First-principles data

r2SCAN+rVV10 predicts that ZrMo2O8 [P-31c] has a bulk modulus K of 35 GPa. Measurements on it find a bulk modulus of 17 GPa (α).
r2SCAN+U gives La3WO7 [P21/m, No. 11] a ρ_calc of 7.24 g/cm^3 and a decomposition energy ΔEd (compound minus competing phases) of 10 meV atom⁻¹.
DFT-PBEsol gives Fe3Ni [Pm-3n] a ρel-ph (T = 300 K, lowest-resistivity direction) of 13.16 micro-ohm cm, a mean spin polarization of the phonon-limited electrical conductivity of 92 %, a magnitude of the mean spin polarization P of the phonon-limited conductivity of 92 % and a largest phonon-limited transport spin polarisation along any direction of 92 %.
DFT-r2SCAN gives Re3TcRu2B9 [P3m1, No. 156] a magnetic moment per atom of 0.00 μ_B/atom.
r2SCANh predicts that NaPrFeAlO6 [P21/m, No. 11] (remark: 4f levels left out) has a computed lowest direct bandgap of 1.67 eV.
QSGW predicts that AlSbO4 [P-421m] has an Eg^dir (QSGW) of 3.70 eV.
DFT-r2SCAN gives HgCdTe2 [P213, No. 198] a ρ_calc of 7.36 g/cm^3, a decomposition energy ΔEd (compound minus competing phases) of 74 meV atom⁻¹ and a cohesive energy Ec of 1.83 eV atom⁻¹.
DFT-r2SCAN gives aragonite CaCO3 a clamped-ion permittivity ε∞ computed with the r2SCAN functional of 2.76. Experimentally, CaCO3 (R-3c) has an electronic permittivity of 2.63 (in the basal plane, infrared reflectance).
r2SCAN+rVV10 gives tetradymite-type Sb2Te2Se [R-3m, No. 166] a cell volume per atom of 31.1 Å^3/atom. When Sb2Te2Se (R-3m) is measured, the volume is 30.32 Å³/atom (302 K, diffraction).
optB86b-vdW predicts that Ge4As3 [R-3m, No. 166] has a magnetic moment per atom of 0.00 μ_B/atom.
r2SCAN+rVV10 gives the (211) surface of cubic antiperovskite Sr3SiO [Pm-3m] a surface energy γ of 0.91 J/m2.
r2SCAN+U gives Sr3WO6 [Cmce, No. 64] a ρ_calc of 6.19 g/cm^3 and a decomposition energy ΔEd (compound minus competing phases) of 16 meV atom⁻¹.